formula & space group & functional & pressure coefficient dω/dp of the highest optical phonon [cm-1/GPa] & Grüneisen parameter of the highest-frequency mode & γ$_{min}$ for phonon modes with ω ≥ 50 cm-1 & incompressibility [GPa] & experiment \\
\hline
Ti3B4 & Immm & r2SCAN & 4.8 & 1.34 & 1.0 & 231 & - \\
TiBaSi$_3$O$_9$ & P$\bar{6}$c2 & r2SCAN & 7.1 & 0.75 & -1.4 & 120 & bulk modulus 117.9 GPa (benitoite, low-pressure hexagonal, single crystal, single-crystal X-ray diffraction compression) \\
monocalcium aluminate (CaAl$_2$O$_4$) & P6$_3$ & r2SCAN & 3.3 & 0.30 & -0.6 & 81 & - \\
PbSnS3 & Pnma & r2SCAN+rVV10 & 4.7 & 0.50 & -1.0 & 34 & - \\